Calculated properties

| Formula | Symmetry | System | Method | Volume [A^3/atom] | measured |
|---|---|---|---|---|---|
| L12 Ni3Fe | Pm-3m | at 5 GPa | EAM (force field) | 10 | Ni3Fe (Pm-3m) at ambient pressure: volume = 11.14 Å³/atom (diffraction) |
| PbSi2C2Sn | P3m1 | -1.5% biaxial strain in the (0001) plane | rev-vdW-DF2 | 16 | - |
| HfTi2VO8 | Cmmm | +1.6% biaxial strain in the (010) plane | PET-OMat-S (machine-learned potential) | 11 | - |
| orthorhombic TaNbAs2 (tantalum niobium arsenide) | Imm2 | -1% isotropic strain within the (001) plane | DFT (PBEsol) | 17 | - |